DFT-PBEsol run on monoclinic CaZnSn in C2/m finished: D(E) averaged from about 0.2 eV below to about 0.2 eV above EF = 0.380 states/eV per atom, Hill shear modulus = 27.38 GPa, Young's modulus (Voigt–Reuss–Hill average) = 69.65 GPa, polarization-averaged intraband plasma energy = 3.526 eV, direction-averaged ρλ = 22.73 10⁻¹⁶ Ω m², Voigt-Reuss-Hill Poisson ratio ν_VRH = 0.272
DFT-PBEsol run on tetragonal MgCdSi2P4 in I-4 finished: average electron effective mass = 0.41 m_0
DFT-PBEsol run on Pd2AuAl in P4/mmm (remark: without LO-TO splitting) finished: highest phonon wavenumber at q = 0 (without LO–TO splitting) = 326 cm^-1
DFT-PBEsol run on tetragonal GaIn4N5 in I-4m2 finished: volume per atom = 15 Å³/atom
rSCAN run on tetragonal La3YSc4Sb4 in I4mm (remark: doubtful: it includes the strain energy of another functional's geometry) finished: ΔHf = -1.0 eV atom⁻¹
sX-LDA run on monoclinic Ga2SeTe2 in Cc finished: calculated energy band gap = 1.7 eV [measured: Ga2SeTe2 (defect zincblende, vacancies without long-range order, F-43m): band gap = 1.27 eV (optical transmission and reflectance)]
rVV10 run on rhombohedral Ge2SeTe in R3m, under uniaxial strain of +1.5% in the [1-100] direction finished: lowest zone-center optical phonon frequency (negative if imaginary) = 43.70 cm^-1
HSE12s run on BeZn2Se2Te in P3m1 finished: calculated lowest direct bandgap = 2.455 eV
r2SCAN+D3(BJ) run on hexagonal AuGaSSe in P6_3mc, using the InGaSSe cell parameters finished: D(E) averaged from about 0.2 eV below to about 0.2 eV above EF = 0.606 states/eV per atom
DFT (LDA) run on trigonal Hf3S3SeTe2 in P31m finished: volume per atom = 24 Å³/atom
SevenNet-l3i5 (machine-learned potential) run on tetragonal B5N4P in I-4m2 (remark: doubtful: it relaxed to a cell whose proportions differ from the given one's by over 8%) finished: volume per atom = 7 Å³/atom
DFT (LDA) run on tetragonal Cs2TeCl4IBr in I4mm (remark: doubtful: it includes the strain energy of another functional's geometry) finished: ΔHf = -1.4 eV atom⁻¹
DFT-HSE06 run on monoclinic NaSbSe3 in C2/m finished: crystallographic density Dx = 4.106 g cm⁻³, average nearest-neighbor distance = 2.571 angstrom, length of lattice vector a = 12.54 angstrom, b lattice parameter = 8.054 angstrom, lattice constant c = 7.235 angstrom, β angle of the conventional unit cell = 122.3 degrees
DFT-r2SCAN run on zincblende magnesium telluride (remark: without LO-TO splitting) finished: highest phonon wavenumber at q = 0 (without LO–TO splitting) = 239 cm^-1 [measured: MgTe (phase not stated): zone-centre TO phonon = 235 cm⁻¹ (300 K, Raman spectroscopy)]
AM05 run on rhombohedral MgSe2 in R-3m, (0001) plane strained biaxially by +3.6%, remaining dimensions unchanged finished: lowest zone-center optical phonon frequency (negative if imaginary) = 78.72 cm^-1
r2SCANh run on rhombohedral Li2MgZnH6 in R3, under an applied pressure of 3 GPa finished: volume per atom = 8 Å³/atom
DFT-PBEsol run on tetragonal GaAlN2 in P4/mmm, under uniaxial strain of -3% in the [100] direction finished: calculated lowest direct bandgap = 2.375 eV
DFT-HSE06 run on monoclinic CdSbP in C2 finished: average electron effective mass = 0.22 m_0
PET-OMAD-S (machine-learned potential) run on rhombohedral SrAu2Ga in R-3m finished: volume per atom = 23 Å³/atom
MACE-MPA-0+D3(BJ) (machine-learned potential) run on monoclinic MgCd2ZnTe4 in Cm finished: volume per atom = 33 Å³/atom
TASK run on Zn2SeTe in P3m1 finished: hole eff. mass (directional harmonic avg.) = 0.329 m_0
DFT-PBEsol run on NiCuIn4 in I422 finished: lowest zone-center optical phonon frequency (negative if imaginary) = 83.31 cm^-1, basal-plane resistivity due to electron-phonon scattering at 300 K = 9.221 micro-ohm cm, ρph(300 K) along c = 10.94 micro-ohm cm, electron-phonon mass enhancement parameter λ = 0.460, electronic mean free path ℓ at 300 K = 10.31 nm
GW (G0W0 from r2SCAN) run on rhombohedral CdS (cadmium(II) sulfide) in R3m finished: calculated lowest direct bandgap = 2.285 eV [measured: CdS (P63mc): band gap = 2.4 eV (bulk)]
DFT-PBEsol run on LiNbIrIn in F-43m (remark: doubtful) finished: static εr = 40
DFT-PBEsol run on monoclinic Sr2LaYAg2Se6 in Cm finished: average electron effective mass = 0.40 m_0
DFT-r2SCAN run on In2B3P5 in Imm2, on the lattice of Ga2B3P5 finished: average nearest-neighbor distance = 2.017 angstrom, average nearest-neighbor distance at the 4-coordinate In site = 2.407 angstrom
DFT-r2SCAN run on trigonal KInMoWO8 in P3m1 finished: ΔHf = -2.2 eV atom⁻¹
DFT-PBEsol run on cubic Sc4Sb3Se in Pm-3m, using the Sc4As3Se cell parameters finished: electron-phonon mass enhancement parameter λ = 0.212, electronic mean free path ℓ at 300 K = 12.96 nm
PET-OMat-S (machine-learned potential) run on orthorhombic MgZrCo in Cmcm finished: volume per atom = 19 Å³/atom
DFT-HSE06 run on Ag2In in Pmmn finished: calculated energy band gap = 0.0 eV
DFT-r2SCAN run on rhombohedral Li2TlAsI6 in R-3 finished: lowest zone-center optical phonon frequency (negative if imaginary) = 30.49 cm^-1, ⟨ε∞⟩ = 5.280, long-wavelength index of refraction (isotropic average) = 2.298
MS2 run on cubic TaZrMo4 in F-43m finished: D(E) averaged from about 0.2 eV below to about 0.2 eV above EF = 0.624 states/eV per atom